| formula | symmetry | system | theory | remark | result | lab value |
|---|---|---|---|---|---|---|
| Mg<sub>2</sub>Hg<sub>2</sub>STe<sub>3</sub> | No. 25 | - | r²SCAN | - | volume 32 Å³/atom | - |
| MgSn3O4 | Cm | sheet, 1 layer | HSE06@PBE | doubtful | electron affinity 2.9 eV | - |
| Y<sub>2</sub>AsPO<sub>8</sub> | No. 119 | - | PBE | - | formation energy -2.7 eV/atom | - |
| (001) Ni<sub>2</sub>GeSi surface | No. 4 | 9.2 Å thick film | LDA | doubtful: it includes the strain energy of another functional's geometry | surface energy 1.1 J/m2 | - |
| (101) bismuth oxytelluride surface | No. 139 | 11.5 Å thick film | PBE+D4 | - | electron affinity 3.5 eV | - |
| B1 titanium carbide | - | Sc<sub>Ti</sub>, substituted fraction x = 1/16 | revTPSS | doubtful: it includes the strain energy of another functional's geometry | substitution energy 1.3 eV | - |
| (100) titanium dioxide-II surface | No. 60 | 4.5 Å thick film | PET-OMat-S (machine-learned potential) | - | surface energy 1.0 J/m2 | TiO2 (rutile, P42/mnm): mean surface energy 2.2 J/m² (anhydrous surface) |
| Sb<sub>4</sub>Se<sub>3</sub>Te<sub>3</sub> | No. 2 | neutral V<sub>Te</sub> (6-fold site), 30-atom supercell, elemental reference states | PET-MAD-S 1.6+D3(BJ) (machine-learned potential) | - | formation energy 1.7 eV | - |
| (001) NaBiO<sub>2</sub> surface | No. 15 | 7.2 Å thick film | PBEsol | doubtful: it includes the strain energy of another functional's geometry | surface energy 0.5 J/m2 | - |
| (010) copper germanium selenide surface | No. 9 | 17.9 Å thick film | r2SCAN+rVV10 | - | calculated band gap 0.2 eV | bulk Cu2GeSe3 (Cc): band gap 0.81 eV (300 K, optical absorption edge) |
| Si<sub>5</sub>C<sub>3</sub> | No. 6 | Bi<sub>Si</sub> (site 4 of 5), substituted fraction x = 1/20 | PBEsol | - | density of states within about 0.4 eV of the Fermi level 0.189 states/eV per atom | - |
| (110) TiNiCu surface | No. 107 | 4.3 Å thick film | LDA | - | density of states within about 0.2 eV of the Fermi level 0.881 states/eV per atom | - |